1. monoclinic FePtSi₂ (0 0 1) (P2₁), 14.1 Å thick film: WC (remark: doubtful: it includes the strain energy of another functional's geometry) E_surf 1.99 J/m²
2. Ga6As3PN2 (P1): PBEsol m_h* (harmonic average over directions) 0.449 m_0, E_mix (ref. Ga₃P₂N and Ga₃As₂N, both Cmc21) 2.842 meV/atom
3. rhombohedral zinc silicon nitride (ZnSiN₂) (R3m), gallium atom occupying a silicon lattice site (GaSi), biaxially strained by -1.6% in the ordered crystal's own (0001) plane, 1 out of 7: r2SCAN (remark: doubtful: it includes the strain energy of another functional's geometry) substitution energy E_sub 0.99 eV
4. orthorhombic Ta₂WSi₆ (0 0 1) (C222), 6.5 Å thick film: MACE-MPA-0 (machine-learned potential) E_surf 2.06 J/m²
5. α-quartz-type gallium orthoarsenate: SevenNet-0+D3(BJ) (machine-learned potential) atomic volume 13.8 Å³ per atom [experiment: volume = 13.61 Å³/atom (173 K, diffraction)]
6. trigonal Li₅Al₄ (112̄0) (P3̄m1), 6.7 Å thick film: PBE work function φ 4.00 eV
7. monoclinic ordered Na₀.₅Li₀.₅CoO₂ (C2/m): PET-OMat-S (machine-learned potential) atomic volume 9.0 Å³ per atom
8. 1T-hafnium disulphide (P3̄m1), freestanding sheet, 5 layers thick: PBE+D3(BJ) ionisation energy 6.25 eV
9. Ir3Co3Al2 (P-6m2): MACE-MPA-0 (machine-learned potential) elastic modulus C44 61.43 GPa
10. c-elemental silicon (0 0 1), H-terminated 5.5 Å slab: PBE centre-to-centre vertical distance between the film's highest and lowest atoms other than hydrogen 4.044 angstrom, smallest separation between two non-hydrogen atoms 2.352 angstrom
11. theta-aluminium oxide (1 0 0), 5.8 Å thick film: PBE avg. NN distance r_NN 1.796 angstrom, separation of the film's two opposite outermost atomic planes 3.922 angstrom, min. internuclear distance 1.777 angstrom
12. D019 WCo₃: PBE total magnetic moment per atom 0.23 μ_B/atom
13. ReRu (R-3m): PBEsol E_f 0.06 eV per atom
14. 3R-tungsten disulphide, freestanding sheet, 4 layers thick: r2SCAN+rVV10 calculated minimum direct energy gap 1.807 eV [experiment: bulk WS2 (3R, R3m): smallest direct gap = 2.06 eV (77 K, A exciton transition energy, exciton binding not added)]
15. Al2Cu (P-3m1), (10-10) surface, 7.4 Å film: PET-OMat-S (machine-learned potential) E_surf 0.98 J/m²
16. 2H-carborundum (101̄0) (P6₃mc), H-terminated 8.0 Å slab: PBE E_surf with the bulk solid and H₂ molecules as reference states -0.059 J/m²
17. orthorhombic ordered CdS₀.₂₅Se₀.₂₅Te₀.₅ (Pmm2): PBEsol atomic volume 29.9 Å³ per atom
18. orthorhombic TiNbGa₂ (1 1 0) (Pmmm), 9.1 Å thick film: LDA avg. NN distance r_NN 2.693 angstrom, separation of the film's two opposite outermost atomic planes 7.448 angstrom, min. internuclear distance 2.589 angstrom
19. cubic Ba₂ZrSnO₆ (Fm3̄m), neutral zirconium vacancy (VZr), cell size N_atoms = 40: PBEsol (remark: doubtful: the moment doesn't fit the electron count, so bands are partly filled on this k-mesh) net spin magnetic moment per cell 3.336 μB, maximum local spin moment 0.310 μB
20. cubic cobalt ditelluride (CoTe₂) (Pa3̄), (1 1 0) face, 6.7 Å thick film: PBE work function φ 4.71 eV
21. orthorhombic Ti₄CN (Cmmm), neutral titanium vacancy (VTi) (next to 1 C and 2 N), cell size N_atoms = 24: r2SCAN density of states N(E) averaged over approximately E_F ± 0.4 eV 0.599 states/eV per atom
22. ZrSnS4 (P2/m), sheet, 4 layers: PW91 work function φ 6.50 eV
23. Ag₃In, (111) surface slab, about 10 Å thick, with tin in place of the outermost indium: PBE work function φ 4.35 eV
24. monoclinic zirconium oxide (0 1 0) (P2₁/c), 5.2 Å thick film: rigid-ion Morse (force field) E_surf 3.77 J/m² [experiment: ZrO2 (monoclinic, P21/c): mean surface energy = 1.9 J/m² (surface enthalpy, derived from experimental data)]
25. MgZnSe2 (P3m1), P substituting for Se (next to 1 Mg and 3 Zn), under -0.8% of biaxial strain in the (0001) plane, 1 in 18: PBEsol substitution energy E_sub 2.28 eV
26. trigonal ordered GaSe₀.₇₅S₀.₂₅ (P3m1), neutral selenium vacancy (VSe) (site 2 of 3), in-plane strain: +2% biaxial, plane: (0001), cell size: 32 atoms, μ_i = μ_i(pure element): MACE-MPA-0+D3(BJ) (machine-learned potential) defect formation energy 2.88 eV
27. monoclinic In₃Sb₃SeTe₂S₆ (Cm): PBE+D3 atomic volume 26.2 Å³ per atom
28. rhombohedral SnP₂S₆ (R3): PBE+D3(BJ) calculated band gap 1.21 eV [experiment: band gap = 2.3 eV (layered rhombohedral R3, single crystal, UV-Vis-NIR transmission)]
29. MnP-type platinum monogermanide (1 0 0), 11.5 Å thick film: r2SCAN density of states N(E) averaged over approximately E_F ± 0.2 eV 0.319 states/eV per atom
30. chalcopyrite BeSiAs₂ (1 1 0), 7.5 Å thick film: HSE06@PBE calculated minimum direct energy gap 1.697 eV
31. manganese monoboride (MnB), (001) surface slab, about 8 Å thick, with iron in place of the outermost manganese: PBE total magnetic moment per atom 0.89 μ_B/atom
32. monoclinic Ge₇Si₅ (Cm): LDA E_f 0.03 eV per atom